[DFT-PBEsol] IrRhPd2 (C2/m), -2% uniaxial strain along [001]: lattice parameter along the a axis = 9.023 angstrom, unit-cell edge length b = 2.738 angstrom, cell length c = 4.605 angstrom, density ρ = 15.07 g/cm³, average nearest-neighbor distance ⟨dNN⟩ = 2.676 angstrom, minimum distance from Pd to its nearest neighbors = 2.674 angstrom
[DFT-PBEsol] NbO10Ta2V (Pm) (remark: doubtful: it includes the strain energy of another functional's geometry): E_f = -2.6 eV/atom
[DFT-PBE] S4SnV (C2/m) (remark: doubtful: it includes the strain energy of another functional's geometry): E_f = -0.5 eV/atom
[EAM (force field)] AlZr2 (I4/mcm), +1.6% (001) biaxial strain, out-of-plane dimension fixed: E_strained − E_unstrained = 6.737 meV atom⁻¹, mean biaxial stress (tension positive) = 3.036 GPa
[DFT-PBE] FeSi-type RuSi (P213): E_f = -0.6 eV/atom [experiment: RuSi (phase not stated): formation enthalpy -67 kJ/mol (298 K)]
[rev-vdW-DF2] HCl (Cmc21): unit-cell edge length b = 4.908 angstrom, cell length c = 5.121 angstrom, density ρ = 1.617 g/cm³, average nearest-neighbor distance ⟨dNN⟩ = 1.326 angstrom [experiment: a = 5.825, b = 5.053, c = 5.373 Å (diffraction, on the paper's own axes), density 1.56 g/cm³ (solid, corrected to 0 K)]
[rev-vdW-DF2] ordered W0.5Mo0.5Se0.5S0.5Te (P3m1), +1.6% strain along the [11-20] axis, no transverse cell relaxation: average nearest-neighbor distance ⟨dNN⟩ = 2.573 angstrom, minimum distance from Mo to its nearest neighbors = 2.442 angstrom, longest Mo bond length in the first coordination shell = 2.734 angstrom
[DFT (LDA)] FeMnNi6 (P4/mmm): total magnetic moment per atom = 1.2 μB/atom
[DFT-PBE] C2SiTi (P3m1): directionally averaged hole effective mass (harmonic mean) = 1.479 m_0
[DFT-HSE06] Bi2O6PbSn (P4/mmm): calculated band gap Eg = 0.0 eV
[optB86b-vdW] cristobalite-type boron arsenate, +3% (001) biaxial strain, out-of-plane dimension fixed: E_strained − E_unstrained = 5.543 meV atom⁻¹, mean biaxial stress (tension positive) = 2.954 GPa
[DFT (LDA)] δ-titanium nitride: E_f = -2.1 eV/atom [experiment: formation enthalpy -336 kJ/mol (NaCl type, 298 K)]
[LDA (VWN)] zirconium disulfide (P6_3/mmc) (remark: doubtful: it includes the strain energy of another functional's geometry): ΔE (vs. Fm-3m phase) = -30.91 meV atom⁻¹
[DFT-PBE] ordered LiCl0.75Br0.25 (C2/m), (010) in-plane biaxial strain of -1.2%: E_strained − E_unstrained = 1.139 meV atom⁻¹, mean biaxial stress (tension positive) = -0.877 GPa
[DFT-PBE] Ge3Si3N8 (P-6), +3.6% biaxial strain in the (0001) plane: lattice parameter along the a axis = 8.170 angstrom, cell length c = 2.979 angstrom, density ρ = 3.995 g/cm³, average nearest-neighbor distance ⟨dNN⟩ = 1.807 angstrom, minimum distance from N to its nearest neighbors = 1.779 angstrom, longest N bond length in the first coordination shell = 1.926 angstrom
[SevenNet-0 (machine-learned potential)] lead chloride (Fm-3m): vL (polycrystal) = 2.937 km/s, shear sound speed (polycrystalline) = 1.324 km/s, θD^el = 143.8 K [experiment: PbCl2 (orthorhombic, Pnma): longitudinal speed of sound 2.698 km/s (298 K, isotropic Hill average from single-crystal constants, Brillouin scattering elastic constants), transverse speed of sound 1.323 km/s (single crystal, 298 K, isotropic Hill average from single-crystal elastic constants, Brillouin scattering), Debye temperature 148.7 K (298 K, from elastic constants, from Hill average velocities, Brillouin scattering elastic constants)]
[DFT (LDA)] ordered Ga0.75Al0.25P0.5As0.5 (Pm), (001) in-plane biaxial strain of -1.6%: E_strained − E_unstrained = 5.919 meV atom⁻¹, mean biaxial stress (tension positive) = -2.890 GPa
[DFT-PBEsol] MgP4Rh6 (P-6m2), (0001) in-plane biaxial strain of -1%: mean density of states in a window of roughly ±0.4 eV centred on EF = 0.436 states/eV per atom, E_strained − E_unstrained = 2.854 meV atom⁻¹, mean biaxial stress (tension positive) = -3.186 GPa
[DFT-r2SCAN] ordered BaZr0.5Ti0.5O3 (P4/mmm), -1.5% axial strain in the [110] direction: E_strained − E_unstrained = 2.818 meV atom⁻¹, uniaxial stress (tension positive) = -4.087 GPa
[DFT-r2SCAN] HfTa2TiO8 (Pm), at 8 GPa: mean density of states in a window of roughly ±0.4 eV centred on EF = 0.345 states/eV per atom, electron spin polarization in an energy window around EF = 38.66 %, largest atomic spin magnetic moment = 0.596 Bohr magnetons
[DFT-PBE] germanium monosulfide (R3m), -2% axial strain in the [0001] direction: atomic volume = 21 Å^3/atom [experiment: unstrained GeS (Pnma): volume 20.54 Å³/atom (diffraction)]
[DFT-PBEsol] Ta2NbGe3 (P-3m1) (remark: without LO-TO splitting): highest Γ-point phonon frequency = 255 cm^-1
[r2SCAN+D3(BJ)-ATM] β-indium monoselenide, (0001) in-plane biaxial strain of -3% (remark: without LO-TO splitting): highest Γ-point phonon frequency = 240 cm^-1 [experiment: unstrained InSe (P63/mmc): highest zone-centre phonon 227 cm⁻¹ (micro-Raman at room temperature)]
[DFT-r2SCAN] CSn7 (P-43m): atomic volume = 30 Å^3/atom
[DFT (LDA)] w-boron nitride (P6_3mc), -3% axial strain in the [0001] direction: lowest optical phonon frequency at Γ (imaginary shown as negative) = 476.2 cm^-1, relative permittivity εr (electronic contribution, averaged over directions) = 4.547 [experiment: unstrained BN (F-43m): electronic permittivity 4.5]
[GFN1-xTB (tight binding)] ordered Zr0.25Ti0.75O2 (Cmmm): directionally averaged hole effective mass (harmonic mean) = 0.879 m_0
[revTPSS] InGaAs2 (P3m1), -1.5% biaxial strain in the (0001) plane, other dimensions held: E_strained − E_unstrained = 5.642 meV atom⁻¹, mean biaxial stress (tension positive) = -2.234 GPa
[DFT (LDA)] ordered In0.5Ga0.5Se0.25Te0.75 (Fmm2), at a pressure of 1.5 GPa: atomic volume = 26 Å^3/atom
[vdW-DF-C09] potassium tantalate (R3m): E_f = -3.0 eV/atom [experiment: KTaO3 (perovskite, Pm-3m): formation enthalpy -1408 kJ/mol (powder, calorimetry)]
[DFT-PBEsol] O10Ta3V (Pm), (100) in-plane biaxial strain of -0.75% (remark: doubtful): minimum distance from Ta to its nearest neighbors = 1.833 angstrom
[DFT-PBE] N5VW4 (I4/m), at a pressure of 3 GPa (remark: doubtful): total magnetic moment per atom = 0.2 μB/atom
[vdW-DF-cx] tetragonal germanium disulfide (I-42d): single-crystal elastic constant C33 = 52.23 GPa, single-crystal elastic constant C44 = 32.23 GPa, Poisson's ratio (Hill) = 0.223, vL (polycrystal) = 3.839 km/s, shear sound speed (polycrystalline) = 2.293 km/s, θD^el = 267.2 K [experiment: GeS2 (amorphous): Debye temperature 170 K (low-temperature limit)]